First-principles data

NaCl-type LaS, (001) plane strained biaxially by +1%; DFT-PBEsol; volume 24.9 A^3/atom [measured: unstrained LaS (Fm-3m): volume 25.08 Å³/atom (diffraction)]
gallium aluminum arsenide (GaAl2As3) [P3m1]; PBE+D3(BJ); volume 22.8 A^3/atom
α-Ta2C; DFT-PBEsol; volume 13.6 A^3/atom [measured: volume 13.77 Å³/atom (293 K, diffraction)]
potassium indium telluride (KInTe2) [I4/mcm]; PET-OMAD-S (machine-learned potential); volume 33.3 A^3/atom [measured: volume 33.53 Å³/atom (diffraction)]
Si; DFT-PBE; volume 20.4 A^3/atom [measured: volume 20.02 Å³/atom (298 K, diffraction)]
MgZnSSe [P3m1], -1% biaxial strain in the (0001) plane; PET-OMat-S (machine-learned potential); volume 23.1 A^3/atom
Al2SbP [P-4m2]; DFT-PBE; volume 25.1 A^3/atom
titanium tungsten aluminum carbide (TiW3Al2C2) [P3m1]; DFT-PBEsol; volume 13.1 A^3/atom
AgAl3 intermetallic [P6_3/mmc]; DFT-PBEsol; volume 17.8 A^3/atom
TiSiO4 [F-43m]; MACE-MPA-0 (machine-learned potential) (remark: doubtful: the cell's symmetry or starting geometry may have kept it from a lower structure); volume 20.9 A^3/atom
CuGeP2 [I-42d]; DFT (LDA); volume 17.9 A^3/atom
CrB-type NbB, uniaxial strain ε = -0.5% along [010]; DFT-PBEsol; volume 11.2 A^3/atom [measured: unstrained NbB (Cmcm): volume 11.39 Å³/atom (diffraction)]
fluorite-type SrF2, at 15 gigapascals; DFT-PBE; volume 14.3 A^3/atom [measured: SrF2 (Fm-3m) at ambient pressure: volume 16.26 Å³/atom (diffraction)]
gallium aluminum phosphide (Ga3AlP4) [R3m]; PET-OMAD-S (machine-learned potential); volume 20.2 A^3/atom
ε-ZrH2; DFT-PBEsol; volume 8.9 A^3/atom [measured: volume 9.09 Å³/atom (diffraction)]
pyrite-type MgSe2; BLYP; volume 24.3 A^3/atom